At the r2SCAN+U level, rhombohedral lithium manganese fluoride LiMnF4 (R3, no. 146) shows an average volume per atom of 11.2 Å3/atom.
According to vdW-DF-cx, monoclinic F3H3O3Sm2 (Pm, no. 6) has an average volume per atom of 10.8 Å3/atom.
At the r2SCAN+rVV10 level, triclinic Ca(H2PO4)2·H2O (P-1, no. 2) shows an average volume per atom of 10.2 Å3/atom. Experiment gives it a volume of 10.47 Å³/atom (diffraction).
According to r2SCAN+U, tetragonal FeNbO4 (iron orthoniobate) (I41md, no. 109) has an average volume per atom of 11.2 Å3/atom. Measurements on FeNbO4 (P2/c) find a volume of 10.82 Å³/atom (diffraction).
According to PBE, Li5Ti4Ni5Al6 (R3m) has an average volume per atom of 13.1 Å3/atom.
At the PBEsol level, tetragonal U-Ni-Bi compound UNiBi2 (P4/nmm, no. 129) shows an average volume per atom of 22.4 Å3/atom.
At the r2SCAN level, orthorhombic Hf-Mn-Fe compound HfMnFe (Imma, no. 74) shows an average volume per atom of 14.6 Å3/atom.
At the r2SCAN+rVV10 level, rhombohedral sodium zinc antimonide NaZn4Sb3 (R-3m, no. 166) shows an average volume per atom of 24.1 Å3/atom. Experimentally, NaZn4Sb3 (P63/mmc) has a volume of 24.94 Å³/atom (295 K, diffraction).
At the r2SCAN level, monoclinic GeOsP4 (C2/c, no. 15) shows an average volume per atom of 16.3 Å3/atom.
At the PBE level, M-type yttrium orthotantalate shows an average volume per atom of 12.5 Å3/atom. Experiment gives YTaO4 (P2/c) a volume of 12.22 Å³/atom (diffraction).
According to r2SCAN+U+rVV10, monoclinic potassium manganese oxide KMnO2 (P21/m, no. 11) has an average volume per atom of 13.2 Å3/atom.
According to r2SCAN+rVV10, tetragonal silver gold iodide AgAuI2 (P-42m, no. 111) has an average volume per atom of 32.8 Å3/atom.